First-principles data

When Ti₂CN in P4/mmm, no. 123 is calculated with PET-OMAD-S (machine-learned potential), the mean atomic volume is 10 A^3/atom.
We ran GGA-PBE on rocksalt calcium selenide (ε_[001] = +1%, uniaxial) and found that its mean atomic volume is 27 A^3/atom.
When cubic perovskite CsCdF3 in Pm-3m (-1% biaxial strain in the (001) plane) is calculated with GGA-PBEsol, the mean atomic volume is 18 A^3/atom.
When VCr₃ in Fm-3m, no. 225 is calculated with SevenNet-l3i5 (machine-learned potential), the mean atomic volume is 12 A^3/atom.
When nickel trialuminide (NiAl₃) in P-6m2, no. 187 is calculated with DFT-LDA, the mean atomic volume is 14 A^3/atom.
We ran GGA-PBE on Cd2ZnSeTe2 in I-4m2 and found that its mean atomic volume is 32 A^3/atom.
When rhombohedral Sb in R-3m (-1% biaxial strain in the (0001) plane) is calculated with vdW-DF-cx, the mean atomic volume is 31 A^3/atom. Experiment gives unstrained Sb (R-3m) a volume of 30.21 Å³/atom (299 K, diffraction).
When ordered Ge₀.₇₅Si₀.₂₅ in P-4m2, no. 115 is calculated with r²SCAN, the mean atomic volume is 22 A^3/atom.
When NbMo in P4/nmm, no. 129 (2/2 superlattice) is calculated with GGA-PBEsol, the mean atomic volume is 16 A^3/atom.
When GaAlBAs₃ in P3m1, no. 156 (ε_biax = +3% in the (11-20) plane) is calculated with DFT-LDA, the mean atomic volume is 20 A^3/atom.
When RuO2 in P42/mnm is calculated with GGA-PBEsol, the mean atomic volume is 10 A^3/atom. Measurements on it find a volume of 10.45 Å³/atom (diffraction).
When RuMo in R-3m, no. 166 is calculated with r²SCAN, the mean atomic volume is 15 A^3/atom.
We ran GGA-PBEsol on ordered Zn₀.₅Cd₀.₅S in P-4m2, no. 115 and found that its mean atomic volume is 22 A^3/atom.
When ordered In₀.₅Al₀.₅N in R3m, no. 160 (ε_biax = -0.8% in the (0001) plane) is calculated with GGA-PBEsol, the mean atomic volume is 13 A^3/atom.
When ordered W₀.₅Mo₀.₅Ge₀.₅Si₁.₅ in P4mm, no. 99 is calculated with GGA-PBEsol, the mean atomic volume is 14 A^3/atom.
We ran r²SCAN on TiMoC in P3m1, no. 156 and found that its mean atomic volume is 13 A^3/atom.